| Formula | Space group | Case | Theory | Remark | Result | lab value |
|---|---|---|---|---|---|---|
| SiC | Cm | - | RPBE | - | density of states within about 0.2 eV of the Fermi level 0.237 states/eV per atom | - |
| Y2ZnO4 | R3m | - | MACE-MPA-0 (machine-learned potential) | - | shear modulus (Hill average) 43.91 GPa; Young's modulus (Hill average) 117.6 GPa; elastic constant C11 222.3 GPa; elastic constant C12 132.9 GPa; elastic constant C13 90.39 GPa; elastic constant C33 118.0 GPa | - |
| Zr11VO24 | Pmm2 | - | hybrid DFT (HSE06) | - | largest spin moment on one atom 0.780 μB | - |
| InAl3O6 | Cm | - | DFT (PBEsol) | doubtful: it includes the strain energy of another functional's geometry | formation energy -2.58 eV/atom | - |
| Ga3AlO6 | Cm | +1.6% biaxial strain in the (001) plane | PET-OMat-S (machine-learned potential) | - | energy relative to the unstrained cell 5.878 meV/atom; mean in-plane stress, positive in tension 5.329 GPa | - |
| MgCd2HgTe4 | Pm | uniaxial strain ∥ [010]: -2.25% | SevenNet-0+D3(BJ) (machine-learned potential) | - | energy relative to the unstrained cell 1.318 meV/atom; uniaxial stress, positive in tension -0.486 GPa | - |
| SnSSe | - | 2D form | DFT (PBE) | without LO-TO splitting | highest zone-center phonon 313 cm-1 | - |
| LaCu2Ge2 | I4/mmm | at 8 GPa | revPBE | - | density of states within about 0.2 eV of the Fermi level 0.267 states/eV per atom | - |
| Pb2NbSnO6 | P4/mmm | - | MS2 | - | density of states within about 0.2 eV of the Fermi level 0.311 states/eV per atom | - |
| YInN2 | I41/amd | - | DFT (LDA) | - | electron effective mass 0.20 m_e | - |
| Cd2SeTe | R3m | - | BLYP | doubtful: the gap is so narrow that the bands may be crossed or inverted | calculated band gap 0.03 eV | - |
| Ni3PtSi4 | Pm | +2.4% uniaxial strain along [001] | MS2 | - | calculated band gap 0.00 eV | - |
| Ta2RuNiSi2 | R-3m | - | DFT (r2SCAN) | doubtful: it includes the strain energy of another functional's geometry | formation energy -0.12 eV/atom | - |
| Pt4SSe4Te3 | P3m1 | +1.5% biaxial strain parallel to (0001) | DFT (r2SCAN) | doubtful: the average over energy may be far from the value at the Fermi level itself, and can even change the other way | density of states within about 0.4 eV of the Fermi level 0.285 states/eV per atom | - |
| Y2AlN3 | P-3m1 | - | DFT (PBE) | - | bulk modulus 174 GPa | - |
| akimotoite (MgSiO3) | R-3 | at 2.5 GPa | PET-OMat-S (machine-learned potential) | - | enthalpy relative to the Cm structure -248.4 meV/atom | - |
| W2TaN3 | Immm | - | SevenNet-0 (machine-learned potential) | - | formation energy -0.37 eV/atom | - |
| hexagonal MoSi2 | - | - | DFT (PBE) | - | lowest optical phonon at the zone centre (negative if imaginary) 190.7 cm⁻¹ | - |
| Cd2ZnSe3 | I-4m2 | +1% biaxial strain in the (001) plane | HSE06@PBE | - | calculated smallest direct gap 1.531 eV | unstrained Cd2ZnSe3 (alloy, P63mc): band gap 1.99 eV (295 K, photoluminescence) |
| CoPt3Al6 | P3m1 | +1.6% biaxial strain parallel to (0001) | DFT (PBEsol) | - | calculated band gap 0.00 eV | - |
| 2H-GaP | - | uniaxial strain ∥ [11-20]: +1% | GW (G0W0 from PBE) | - | calculated smallest direct gap 2.048 eV | GaP (P63mc): band gap 2.19 eV (nanostructure, film, 10 K, photoluminescence excitation) |
| SnReS4 | P2/m | at 4 GPa | r²SCAN+rVV10 | - | lattice constant a 5.241 Å; lattice constant b 3.339 Å; lattice constant c 6.426 Å; density 6.405 g/cm³; mean distance to the nearest neighbour 2.404 Å; shortest distance from Sn to its first shell of neighbours 2.569 Å | - |
| RuCrCN | P63mc | at 7.5 GPa | DFT (r2SCAN) | - | density of states within about 0.2 eV of the Fermi level 0.645 states/eV per atom | - |
| SnGeSi4N8 | Pm | -0.5% biaxial strain in the (001) plane | DFT (PBE) | - | lattice constant a 7.839 Å; lattice constant b 3.020 Å; lattice constant c 8.020 Å; density 4.163 g/cm³; mean distance to the nearest neighbour 1.767 Å; shortest distance from Ge to its first shell of neighbours 1.867 Å | - |